| Crystal | Space group | System | experiment | Theory | Remark | Volume per atom [Å³/atom] |
|---|---|---|---|---|---|---|
| AlGaSbAs | Pmm2, #25 | - | - | GGA-PBEsol | - | 25.8 |
| C$_{2}$H$_{3}$InClN | P2$_{1}$/m, #11 | P = 0.5 GPa | - | HSE06+D3 | - | 16.2 |
| Al$_{3}$S$_{4}$ | C2/m, #12 | - | - | GGA-PBEsol | - | 17.3 |
| Cu$_{2}$ScCaGe$_{2}$ | P-3m1, #164 | - | - | MACE-MPA-0 (machine-learned potential) | - | 18.6 |
| ZnCd$_{2}$MgTe$_{4}$ | P-42m, #111 | - | - | r²SCAN | - | 32.9 |
| IrSbS | P2$_{1}$/c, #14 | - | IrSbS (Pca21): volume 18.23 Å³/atom (diffraction) | GGA-PBEsol | - | 18.9 |
| CoMo | Pmma, #51 | - | - | GGA-PBEsol | - | 12.5 |
| Co2NiCu | P21/m | - | - | GGA-PBEsol | - | 10.6 |
| TaLu$_{2}$LaO$_{7}$ | Cmcm, #63 | - | - | SevenNet-0+D3(BJ) (machine-learned potential) | - | 13.2 |
| Ru$_{3}$NbO$_{8}$ | C2/m, #12 | P = 5 GPa | - | MS-PBEl | - | 10.8 |
| NiMnTe$_{2}$O$_{8}$ | P-3m1, #164 | - | - | HSE12s | doubtful: the run may have ended in a false, metastable or unconverged electronic or spin state | 12.9 |
| Zn$_{7}$Cu | Fm-3m, #225 | - | - | BEEF-vdW | - | 15.0 |